First-principles data

When GaInSc2O6 in P-3m1 is calculated with GW (G0W0 from PBE), the theoretical energy band gap is 3.46 eV.
When wurtzite aluminum arsenide in P6_3mc is calculated with DFT-PBE, the theoretical energy band gap is 1.68 eV. Experimentally, AlAs (F-43m) has a band gap of 2.16 eV.
We ran TPSS on a sheet of HfTi2Se6 (+1.2% uniaxial strain in its plane, at right angles to a shortest lattice vector) and found that its theoretical energy band gap is 0.00 eV.
We ran DFT-r2SCAN on BaPbO3 in Imma (-1% uniaxial strain along [100]) and found that its theoretical energy band gap is 0.28 eV.
When Nb4TaTiN6 in P3m1 (+6.75% shear strain between [0001] and [1-100]) is calculated with DFT-PBE, the theoretical energy band gap is 0.00 eV.
We ran DFT-PBEsol on Mo2Nb3ZrN6 in P3m1 (+2.4% biaxial strain in the (0001) plane) and found that its theoretical energy band gap is 0.00 eV.
We ran GW (G0W0 from PBEsol) on rock-salt sodium hydride and found that its theoretical energy band gap is 5.94 eV.
When MoP (molybdenum phosphide) in P6_3/mmc (at 10 GPa) is calculated with DFT-PBE, the theoretical energy band gap is 0.00 eV. Measurements on MoP (P-6m2) at ambient pressure find a band gap of 0 eV (a metal, no gap).
We ran DFT (LDA) on MoB in I41/amd (-0.8% biaxial strain in the (001) plane) and found that its theoretical energy band gap is 0.00 eV. In experiments on unstrained MoB (α, I41/amd), the band gap is 0 eV (metallic, no gap).
When Cu5Co3 in P-6m2 is calculated with DFT-PBE, the theoretical energy band gap is 0.00 eV.
When RbAsF6 (rubidium hexafluoroarsenate) in R-3 (-2.4% uniaxial strain along [0001], other dimensions held) is calculated with DFT-PBE, the theoretical energy band gap is 5.12 eV.
We ran HSEsol on Zn5HgSe3Te3 in P3m1 and found that its theoretical energy band gap is 0.38 eV.
When ordered K0.5Na1.5Ga3 in I4mm (+3% biaxial strain in the (001) plane, other dimensions held) is calculated with DFT (LDA), the theoretical energy band gap is 0.00 eV.
We ran HSE06@PBE on AlInO3 in R3c (-0.75% uniaxial strain along [1-100]) and found that its theoretical energy band gap is 4.05 eV.
We ran PBEsol0 on Al2GaN3 in P3m1 and found that its theoretical energy band gap is 4.91 eV. Experimentally, Al2GaN3 (alloy, P63mc) has a band gap of 4.87 eV (film, optical transmittance and reflectance).
When a sheet of In2SeS (+1.2% biaxial strain in its plane) is calculated with DFT-HSE06, the theoretical energy band gap is 2.50 eV.